First-principles data

LiCu3 (space group Pm-3m), +2.4% shear strain between [110] and [001] by vdW-DF2 (remark: without LO-TO splitting) → top optical phonon 356 cm-1
CGe<sub>2</sub>Si<sub>7</sub> (space group R3m, No. 160) by DFT-r2SCAN → density of states within about 0.2 eV of the Fermi level 0.034 states/eV per atom
silver boride (Ag<sub>2</sub>B) (space group P-3m1, No. 164) by SCAN+rVV10 → volume 13.7 Å³/atom
intermetallic V<sub>3</sub>W<sub>2</sub>Al (space group P4/mmm, No. 123) by PET-OMat-S (machine-learned potential) → lowest optical phonon at the zone centre (negative if imaginary) 97.59 cm⁻¹
zinc hafnium indium carbide (ZnHf<sub>4</sub>InC<sub>2</sub>) (space group P-6m2, No. 187), with the lattice vectors of MgHf<sub>4</sub>InC<sub>2</sub> by DFT-r2SCAN → mean distance to the nearest neighbour 2.504 Å, mean distance from the Zn site to its 12 nearest neighbours 3.206 Å
hafnium zirconium silicide (HfZrSi) (space group P6<sub>3</sub>/mmc, No. 194) by BEEF-vdW → density of states within about 0.2 eV of the Fermi level 0.399 states/eV per atom
B<sub>4</sub>PAsSb<sub>2</sub> (space group R3m, No. 160) by DFT (LDA) → energy of formation 0.19 eV/atom
Cd3HgS2Se2 (space group R3m), +2.25% shear strain between [0001] and [11-20] by Stillinger-Weber (force field) → energy relative to the unstrained cell 1.210 meV/atom, shear stress 0.652 GPa
ordered Ga<sub>0.8</sub>Al<sub>0.2</sub>P<sub>0.2</sub>As<sub>0.8</sub> (space group R3m, No. 160) by MACE-MPA-0 (machine-learned potential) (remark: without LO-TO splitting) → top optical phonon 404 cm-1
SnTi<sub>2</sub>PbSrO<sub>8</sub> (space group Cm, No. 8) by DFT-r2SCAN (remark: doubtful) → mean electron mass 4.08 m_e
K4SnGeSe2Te2 (space group Pm) by DFT-PBEsol → mean electronic relative permittivity 6.836, long-wavelength refractive index (mean over directions) 2.615
hcp Zn (space group P63/mmc), started as Cmcm by DFT-HSE06 → density of states within about 0.2 eV of the Fermi level 0.159 states/eV per atom, mean Fermi velocity 16.17 10⁵ m/s, energy relative to the hcp structure 0.00 meV/atom
ordered Mg<sub>0.25</sub>Hg<sub>0.5</sub>Zn<sub>0.25</sub>Te (space group P-4m2, No. 115), with the lattice vectors of CdHg<sub>2</sub>ZnTe<sub>4</sub> by HISS+SOC → theoretical band gap 1.17 eV
MoSi2-type AlCr<sub>2</sub>, +1.6% equibiaxial strain in (110) by MS2 → theoretical band gap 0.00 eV
half-Heusler MgCuSb by DFT-HSE06 → highest zone-centre vibration of the computed cell 224.1 cm⁻¹
GaAg<sub>2</sub>BTe<sub>4</sub> (space group I-4, No. 82) by DFT-PBEsol → energy of formation -0.01 eV/atom
cubic boron arsenide (space group F-43m, No. 216), +2% equibiaxial strain in (110) by DFT-PBEsol → volume 14.1 Å³/atom; vs measured: unstrained BAs (F-43m): volume 13.63 Å³/atom (diffraction)
Ag (space group Fm-3m), -2% uniaxial strain along [110] by DFT-r2SCAN → density 10.42 g/cm³, mean distance to the nearest neighbour 2.844 Å, shortest distance from Ag to its first shell of neighbours 2.844 Å, longest distance from Ag to its first shell of neighbours 2.910 Å, mean transverse strain 0.715 %; vs measured: unstrained Ag (fcc, Fm-3m): density 10.47 g/cm³ (293 K)
PbRbSbBr<sub>2</sub>Cl<sub>4</sub> (space group C2, No. 5) by DFT-r2SCAN → highest zone-centre vibration of the computed cell 230.4 cm⁻¹, energy of mixing from RbPbSbCl6 and RbPbSbBr6 in the P312 structure -1.892 meV/atom
K2CdSiS3Te (space group Cm) by DFT (LDA) (remark: doubtful) → hole mass (harmonic mean over directions) 1.035 m_e
intermetallic Nb<sub>2</sub>RuCo (space group P4/mmm, No. 123) by r2SCAN+rVV10 → volume 14.8 Å³/atom
Hf<sub>2</sub>N<sub>2</sub>O (space group I4/mmm, No. 139) by DFT-PBEsol → theoretical band gap 1.81 eV
rutile vanadium dioxide, +1.5% equibiaxial strain in (110) by DFT-PBEsol (remark: without LO-TO splitting) → top optical phonon 673 cm-1; vs measured: unstrained VO2 (low-temperature phase, P21/c): highest zone-centre phonon 710 cm⁻¹ (infrared-active, E perpendicular to a_m, infrared spectroscopy)
MgSbO<sub>2</sub>F (space group P2<sub>1</sub>/m, No. 11), +2% axial strain along [001] at fixed cross-section by vdW-DF → energy relative to the unstrained cell 2.037 meV/atom, uniaxial stress, positive in tension 2.092 GPa